crystal; symmetry; observed; method; remark; formation energy from the elements [eV/atom]
monoclinic Cd3AsBr2Cl; Pm, #6; -; PET-OMAD-S (machine-learned potential); -; -0.64
cubic MgIn2Se4; Fd-3m, #227; -; PBEsol; -; -0.70
hexagonal Ta5WN6; P-6, #174; -; N12; -; -0.91
monoclinic ordered Mg0.5Cd0.5Se; Cm, #8; -; PET-OMat-S (machine-learned potential); -; -0.94
trigonal TiMoHfC3; P3m1, #156; -; PBEsol; -; -0.07
Cu3PTe4; P-43m; -; PET-MAD-S 1.6 (machine-learned potential); -; -0.03
rhombohedral ordered HgS0.25Te0.75; R3m, #160; -; r²SCAN; -; -0.17
orthorhombic NiBiTe; Pmn21, #31; -; HSE06; -; -0.22
monoclinic MoSnS2Se2; Pm, #6; -; BEEF-vdW; -; -0.38
InGa2PBi2; I-4m2; -; r²SCAN; -; -0.06
hexagonal ScSnN; P-6m2, #187; -; r2SCAN-L; -; -0.81
orthorhombic Ag3CuNi2Sn2; Amm2, #38; -; PBEsol; -; 0.04
rhombohedral Pb3Sn2Se5; R-3m, #166; -; MACE-MPA-0 (machine-learned potential); -; -0.52
monoclinic Ca2OBrI; C2/m, #12; -; SevenNet-l3i5 (machine-learned potential); -; -2.34
monoclinic CaZnSn; C2/m, #12; -; optB88-vdW; doubtful: it includes the strain energy of another functional's geometry; -0.51
tetragonal Zn4Si; I-42m, #121; -; r²SCAN; -; 0.31
FeGa3; P42/mnm; formation enthalpy = -99.2 kJ/mol (powder, 298 K, direct synthesis calorimetry); HSE06; -; 0.05
orthorhombic Co3MoN4; Pmn21, #31; -; LDA; doubtful: it includes the strain energy of another functional's geometry; -0.34
orthorhombic HgTa2O6; Imm2, #44; -; PBEsol; -; -2.30
rhombohedral ZrMoTiTe6; R3, #146; -; rVV10; -; -0.48
LiZnSbO4; I-4; -; AM05; -; -1.34
tetragonal TiPdCuAu; I-4m2, #119; -; r²SCAN; -; -0.38
La2Zr2O7 pyrochlore; -; formation enthalpy = -4102 kJ/mol (powder, 298 K, high-temperature oxide melt drop solution calorimetry); optB88-vdW; doubtful: it includes the strain energy of another functional's geometry; -3.68
monoclinic InTaO4; C2/m, #12; -; MACE-MPA-0 (machine-learned potential); -; -2.49